First-principles data

monoclinic Cs2Au2Zn2Te3Se (Cm, No. 8) was studied in BEEF-vdW (remark: doubtful), where its electron band mass equals 0.31 m₀.
Within DFT-PBEsol, rhombohedral ordered InP0.2As0.8 (R3m, No. 160) is found to have a wavenumber of the lowest-lying optical phonon at the Brillouin zone centre (negative if imaginary) of 31.19 cm⁻¹, an average κL at 300 K of 20.09 W/(m·K), a lattice contribution to the thermal conductivity normal to the c axis at 300 K of 21.02 W/(m·K) and a mean κ_lat of the monoisotopic crystal at T = 300 K of 20.12 W/(m·K). In experiments on InP0.2As0.8 (alloy, F-43m), the thermal conductivity is 0.15 W/(cm K) (polycrystal, 300 K, melt-grown).
Within optB88-vdW, tetragonal intermetallic Ni5Au (P4/mmm, No. 123) is found to have a DOS near EF (about ±0.2 eV) of 1.602 states/eV per atom, a spin polarization near the Fermi level of -74.49 % and a highest spin moment of any atom of 0.606 Bohr magnetons.
Fe3PdO (Pm-3m) was studied in SCAN, where its cell volume per atom equals 12 Å³/atom.
Within DFT-PBEsol, orthorhombic hafnium tantalum vanadium carbide (Hf2TaVC4) (Cmmm, No. 65) (remark: without LO-TO splitting) is found to have an ω_max(Γ) of 769 cm⁻¹.
Within HISS, MoNi (P4/mmm) is found to have a C13 of 200.3 GPa, a C33 of 403.3 GPa, a C44 of 156.9 GPa, an isotropic Poisson ratio (VRH) of 0.316, a longitudinal sound speed in the polycrystalline material of 6.516 km s⁻¹ and a transverse elastic wave velocity in the polycrystal of 3.377 km s⁻¹.
4H-Au (P63/mmc) was studied in EAM (force field), where its cell volume per atom equals 18 Å³/atom. As measured, Au (Fm-3m) has a volume of 16.96 Å³/atom (diffraction).
Within r2SCAN+D3(BJ), orthorhombic ordered Hf0.25Zr0.75C (Cmmm, No. 65) is found to have a calculated Eg of 0.0 eV.
HfSc3Ga4Sb4 (I4mm) was studied in DFT-PBEsol, where its cell volume per atom equals 21 Å³/atom.
monoclinic intermetallic Ti2TaW5 (C2/m, No. 12) (+3% biaxial strain in the (001) plane) was studied in PET-OMAD-S (machine-learned potential), where its E_strain equals 23.50 meV atom⁻¹ and its average of the two in-plane principal stresses (tension taken as positive) equals 7.953 GPa.
tetragonal zinc tungsten nitride (Zn3WN4) (I-42m, No. 121) was studied in DFT-PBEsol, where its C33 equals 218.1 GPa, its C44 equals 80.63 GPa, its isotropic Poisson ratio (VRH) equals 0.329, its longitudinal sound speed in the polycrystalline material equals 5.732 km s⁻¹, its transverse elastic wave velocity in the polycrystal equals 2.892 km s⁻¹ and its elastic Debye temperature θD equals 421.7 K.
Within DFT-r2SCAN, monoclinic RbCsAg2Au2P2 (C2, No. 5) is found to have a cell volume per atom of 32 Å³/atom.